Calculated properties

r²SCAN run on YAsO4 [P21/c] finished: E_f = -2.57 eV atom⁻¹
r²SCAN run on Cd2AsI [I-42d] finished: E_f = -0.40 eV atom⁻¹
HSE06 run on RbCrVO3F3 [P21/m] finished: E_f = -2.72 eV atom⁻¹
r²SCAN run on Li3Mg2Si5 [P4/mmm] finished: E_f = 0.00 eV atom⁻¹
r2SCAN+rVV10 run on Cd4ZnS5 [I-4] finished: E_f = -0.82 eV atom⁻¹
r²SCAN run on Pt7I8Br6 [Cmce] finished: E_f = -0.23 eV atom⁻¹
r2SCAN+rVV10 run on Ba4HfBi4 [P-43n] finished: E_f = -1.00 eV atom⁻¹
HSE06 run on Be2PdS3 [P-4m2] finished: E_f = -0.97 eV atom⁻¹
r2SCAN+rVV10 run on CdAs2 [P21/c] finished: E_f = -0.11 eV atom⁻¹; vs expt.: CdAs2 (I4122): formation enthalpy -23.4 kJ/mol, or -0.0808 eV per atom (by electromotive force measurements)
HSE06+D3 run on BaMg2Bi2 [Pnma] finished: E_f = -0.74 eV atom⁻¹
PBEsol run on TaMoN [P4/nmm] finished: E_f = -0.90 eV atom⁻¹
r²SCAN run on VMnRuSi [F-43m] finished: E_f = -0.54 eV atom⁻¹